Simulation summary

r-BS (space group R-3m) by r2SCAN+rVV10 => volume 13.7 Å³ per atom
rutile IrO₂, uniaxial [100] strain of +2% by LDA => volume 10.4 Å³ per atom [measured: unstrained IrO2 (P42/mnm): volume = 10.68 Å³/atom (diffraction)]
rhombohedral HfNa₂TeO₆ (space group R3̄, no. 148) by r2SCAN => volume 11.9 Å³ per atom
TiAuAg2 (space group I4/mmm) by rSCAN (remark: doubtful: it relaxed to a cell whose proportions differ from the given one's by over 8%) => volume 17.1 Å³ per atom
orthorhombic W₂Ta (space group Cmcm, no. 63) by HSEsol+SOC => volume 16.2 Å³ per atom
rhombohedral In₅P₂AsN₂ (space group R3m, no. 160) by PBEsol => volume 21.6 Å³ per atom
wurtzite CdSe by WC => volume 28.7 Å³ per atom [measured: volume = 28.05 Å³/atom (diffraction)]
orthorhombic Cu₂Zr (space group Cmcm, no. 63) by PBEsol => volume 15.1 Å³ per atom